Computed values

orthorhombic silicon(IV) selenide [#72]
functional: PBEsol+D3(BJ)
remark: doubtful: it relaxed to a cell whose proportions differ from the given one's by over 8%
bulk modulus: 21 GPa

Sc2InAlN4 [#47]
functional: PET-MAD-S 1.6 (machine-learned potential)
bulk modulus: 203 GPa

Sr2BiVO6 [#123]
functional: MACE-MPA-0 (machine-learned potential)
remark: not the ground state
bulk modulus: 123 GPa

niobium(III) nitride [#225]
functional: PET-OMAD-S (machine-learned potential)
bulk modulus: 351 GPa
observed: bulk modulus 348 GPa

Bi3SbSe6 [#166]
functional: MACE-MPA-0+D3(BJ) (machine-learned potential)
bulk modulus: 37 GPa

W3MoO12 [#65]
functional: PET-OMat-S (machine-learned potential)
bulk modulus: 213 GPa

strontium titanium trioxide [#221], on the lattice of SrMnO3
functional: GGA-PBEsol
bulk modulus: 262 GPa
observed: unstrained SrTiO3 (Pm-3m): bulk modulus 172 GPa

W3ReS2Se6 [Pm]
functional: GFN1-xTB (tight binding)
bulk modulus: 53 GPa